wurtzite GaN (space group P63mc), -2% uniaxial strain along [0001] / GFN1-xTB (tight binding) / mean atomic volume: 12.8 Å³ per atom [expt.: unstrained GaN (P63mc): volume = 11.52 Å³/atom (diffraction)]
3R-CaSi2 (space group R-3m) / PET-OMAD-S (machine-learned potential) / mean atomic volume: 21.9 Å³ per atom [expt.: CaSi2 (P-3m1): volume = 22.25 Å³/atom (diffraction)]
rhombohedral ordered Ga<sub>0.5</sub>In<sub>0.5</sub>N (space group R-3m, no. 166) / PBEsol / mean atomic volume: 10.9 Å³ per atom
perovskite BaSnO<sub>3</sub>, P = 5 GPa / PBEsol (remark: doubtful) / hole eff. mass (directional harmonic avg.): 0.943 m0
zinc-blende CdTe (space group F-43m, no. 216) / r2SCAN / calculated direct band gap: 1.157 eV [expt.: band gap = 1.5 eV (sphalerite, at Γ)]
WNbMo2 (space group P2/m) / PBEsol / compression modulus: 266 GPa
tetragonal PtS / PBEsol / C33: 326.7 GPa / C44: 28.35 GPa / ν (Hill average): 0.395 / longitudinal sound velocity v<sub>l</sub> (polycrystalline): 4.340 km/s / shear sound speed (polycrystalline): 1.809 km/s / Debye temperature derived from elastic moduli: 231.2 K
rhombohedral GaAlO<sub>3</sub> (space group R3m, no. 160), (0001) plane strained biaxially by +1.5% / HSE06@PBE / calculated direct band gap: 4.016 eV [expt.: GaAlO3 (alloy, R-3c): band gap = 6.45 eV (film, XPS energy-loss onset)]
MgZnO2 (space group P4/mmm) / PW91 / average electron effective mass: 0.23 m0
rhombohedral ordered Ta<sub>0.5</sub>Nb<sub>0.5</sub>C (space group R-3m, no. 166) / PET-OMAD-S (machine-learned potential) (remark: without LO-TO splitting) / top zone-centre optical mode: 679 cm^-1
trigonal ZrSiC<sub>2</sub> (space group P3m1, no. 156) / PBEsol / C33: 216.6 GPa / C44: 35.51 GPa / ν (Hill average): 0.354 / longitudinal sound velocity v<sub>l</sub> (polycrystalline): 7.222 km/s / shear sound speed (polycrystalline): 3.436 km/s / Debye temperature derived from elastic moduli: 487.6 K
trigonal SrMg<sub>2</sub>Si<sub>2</sub> (space group P-3m1, no. 164) / PBE / density of states within about 0.2 eV of the Fermi energy: 0.950 states/eV per atom
D022 VAl<sub>3</sub> / PBEsol / density of states within about 0.4 eV of the Fermi energy: 0.283 states/eV per atom / Hill shear modulus: 104.8 GPa / E<sub>Hill</sub>: 246.8 GPa / C11: 236.1 GPa / C12: 101.1 GPa / C13: 49.53 GPa
rhombohedral MgGeO<sub>3</sub> (space group R-3c, no. 167) / r2SCAN (remark: doubtful: it includes the strain energy of another functional's geometry) / formation energy per atom: -2.12 eV/atom [expt.: MgGeO3 (phase not stated): formation enthalpy = -1208.3 kJ/mol (298 K)]
cubic perovskite CsCaBr<sub>3</sub> (space group Pm-3m, no. 221) / PBEsol / Hill shear modulus: 11.92 GPa / E<sub>Hill</sub>: 30.36 GPa / C11: 50.13 GPa / C12: 8.47 GPa / C44: 8.06 GPa
γ-CuTi-type ZrAg / AM05 / mean atomic volume: 19.4 Å³ per atom [expt.: volume = 19.85 Å³/atom (diffraction)]
cubic Ba<sub>4</sub>S<sub>3</sub>O (space group Pm-3m, no. 221) / LDA / shear sound speed (polycrystalline): 2.515 km/s / Debye temperature derived from elastic moduli: 271.5 K
Ti<sub>2</sub>CGe MAX phase (space group P6<sub>3</sub>/mmc, no. 194), P = 3 GPa / LDA / mean atomic volume: 12.5 Å³ per atom
cuprite Cu<sub>2</sub>O / LDA / hole eff. mass (directional harmonic avg.): 0.385 m0 [expt.: hole mass = 0.7 m_e]
tetragonal Mg<sub>3</sub>S<sub>2</sub>Se (space group I-4m2, no. 119) / PBE0@PBE / calculated energy gap: 4.66 eV
Sc2C (space group P-3m1) / r2SCAN+rVV10 / density of states within about 0.2 eV of the Fermi energy: 0.757 states/eV per atom / average band velocity magnitude at E<sub>F</sub>: 2.278 10⁵ m/s
beta-Mg<sub>2</sub>Si, uniaxially strained by -0.75% along [110] / PBEsol / mean atomic volume: 20.9 Å³ per atom [expt.: unstrained Mg2Si (Fm-3m): volume = 21.34 Å³/atom (diffraction)]
antifluorite Na<sub>2</sub>Te, uniaxially strained by +0.8% along [110] / SCAN / mean atomic volume: 32.0 Å³ per atom [expt.: unstrained Na2Te (Fm-3m): volume = 32.42 Å³/atom (diffraction)]
rock-salt LuN / PBEsol / ν (Hill average): 0.176 / longitudinal sound velocity v<sub>l</sub> (polycrystalline): 5.689 km/s / shear sound speed (polycrystalline): 3.567 km/s / Debye temperature derived from elastic moduli: 496.6 K